First-principles data

rock-salt ScP (Fm-3m), at 16 GPa
functional: PW91
calculated band gap E<sub>g</sub>: 0.00 eV
measured: ScP (Fm-3m) at ambient pressure: band gap 1.1 eV

HfSiS4 (I41/amd)
functional: DFT-PBE
average electron effective mass: 0.36 mₑ

Hf<sub>2</sub>ZrTiN<sub>4</sub> (P4mm, tetragonal)
functional: SevenNet-l3i5 (machine-learned potential)
K<sub>0</sub>: 260 GPa

ZrSiC2 (R3m)
functional: MACE-MPA-0 (machine-learned potential)
elastic tensor component C<sub>11</sub>: 110.8 GPa
elastic tensor component C<sub>12</sub>: 184.2 GPa
elastic tensor component C<sub>13</sub>: 93.35 GPa
elastic tensor component C<sub>33</sub>: 238.2 GPa
elastic tensor component C<sub>44</sub>: -4.15 GPa

MoTiN<sub>2</sub> (P-6m2, hexagonal)
functional: DFT-PBEsol
elastic Debye temperature θ<sub>D</sub>: 745.4 K

AuCuAl<sub>2</sub> (P3m1, trigonal)
functional: DFT-PBEsol
K<sub>0</sub>: 118 GPa

A15 V<sub>3</sub>Co
functional: DFT-r2SCAN
density of electronic states g(E) within roughly 0.2 eV on either side of the Fermi level: 0.651 states/eV per atom

rock salt strontium oxide (Fm-3m, cubic)
functional: DFT-PBE
volume per atom: 17.7 Å³/atom
measured: volume 17.19 Å³/atom (298 K, diffraction)